Within r2SCAN+U, TlFeO3 (space group #62) is found to have a volume of 11.4 Å³/atom. In experiments on it, the volume is 11.28 Å³/atom (diffraction). Within DFT-r2SCAN, V4Al2CN(10-10) surface (space group #164) is found to have a surface energy of 2.10 J/m2. TaCr (space group Pm-3m) was studied in DFT-r2SCAN, where its density equals 12.99 g/cm³, its cohesive energy equals 5.64 eV/atom and its states at Fermi level equals 0.817 per eV per atom. TiMoN2 (space group Pnma) was studied in DFT-r2SCAN, where its volume equals 9.9 Å³/atom. ThTc2Si2 (space group I4/mmm) was studied in r2SCAN+DMFT at 600 K with a fixed double counting, where its magnetic ions' share of the states at the poorer edge of the gap by DMFT, taken as 0 if there is no gap or a wide band sets it equals 0.00 %. KNa4Cl5 (space group #12) was studied in TASK, where its calculated excess of the least direct gap over the band gap in TASK equals 0.00 eV. Within DFT-r2SCAN, HfMnGe(20-21) surface (space group #189) is found to have a surface energy of 1.91 J/m2. Within DFT-r2SCAN, rocksalt MnN is found to have a net magnetic moment of 0.00 μB/atom. Nb3GaSi(221) surface (space group #65) was studied in DFT-r2SCAN, where its work function equals 4.48 eV. La2Ni2Ge(010) surface (space group #71) (no spin) was studied in DFT-r2SCAN, where its work function equals 3.41 eV. MnGa6 (space group #11) was studied in DFT-r2SCAN, where its volume equals 17.5 Å³/atom. YPtGa (space group #62) was studied in DFT-r2SCAN, where its net magnetic moment equals 0.00 μB/atom. Y3ZnIn2 (space group #123) was studied in DFT-r2SCAN, where its formation energy equals -0.55 eV/atom. Within DFT-r2SCAN, TlCuMnS2 (space group #119) is found to have a bulk modulus of 43 GPa. Within r2SCAN+rVV10, AgCuZnGeTe4 (space group #82) is found to have a volume of 28.3 Å³/atom. Within the RPA on formation and cohesion (on r2SCAN's orbitals), PbHfS3 (space group #62) is found to have a cohesive energy by the RPA of 4.83 eV per atom and a formation energy by the RPA of -1.32 eV per atom. Within DFT-r2SCAN, the (0001) surface of TiRu3Be8 (space group P3m1) is found to have a surface energy of 2.51 J/m2. Within DFT-r2SCAN, HfZr2Rh3 (space group Immm) is found to have a bulk modulus of 178 GPa. Within DFT-PBEsol, TaB(041) surface (space group #63) is found to have a surface energy of 3.86 J/m2. Within DFT-HSE06, BeAl2SiN4 (space group #31) is found to have a volume of 9.3 Å³/atom. ZnMnF5 (space group #15) was studied in r2SCAN+U, where its calculated least direct gap equals 2.14 eV. Ba2CaMgAl2F14 (space group #15) was studied in DD-RSH-CAM with spin-orbit coupling, where its calculated excess of the least direct gap over the band gap by DD-RSH-CAM equals 0.00 eV. CaPrNi2O6 (space group #11) was studied in DFT-r2SCAN, where its formation energy equals -2.14 eV/atom. HfOS (space group #198) was studied in DFT-r2SCAN, where its shear modulus equals 65 GPa and its Young's modulus equals 170 GPa. Within DFT-r2SCAN, Ba2Au17 (space group #166) is found to have a density of 15.52 g/cm³, a cohesive energy of 3.59 eV/atom and a states at Fermi level of 0.184 per eV per atom. FeB-type LaSi (space group #62) was studied in DFT-r2SCAN, where its formation energy equals -0.80 eV/atom. Experimentally, LaSi (Pnma) has a formation enthalpy of -130 kJ/mol, or -0.65 eV/atom (298 K). The (100) face of oldhamite (CaS) was studied in r2SCAN+rVV10, where its surface energy equals 0.63 J/m2. Within DFT-r2SCAN, YCo3Ni2(21-31) surface (space group #191) is found to have a surface energy of 2.09 J/m2. BiPd2Te3 (space group #164) was studied in r2SCAN+rVV10, where its net magnetic moment equals 0.00 μB/atom. Within DFT-r2SCAN, Rh7Pt (space group #225) is found to have a shear modulus of 153 GPa and a Young's modulus of 389 GPa. BaPtIn2(041) surface (space group #63) was studied in DFT-r2SCAN, where its work function equals 3.11 eV. Within r2SCAN+rVV10, LuRuGe (space group #62) is found to have a density of 10.96 g/cm³, an energy above competing phases of 39 meV/atom, a cohesive energy of 5.89 eV/atom and a states at Fermi level of 0.77 per eV per atom.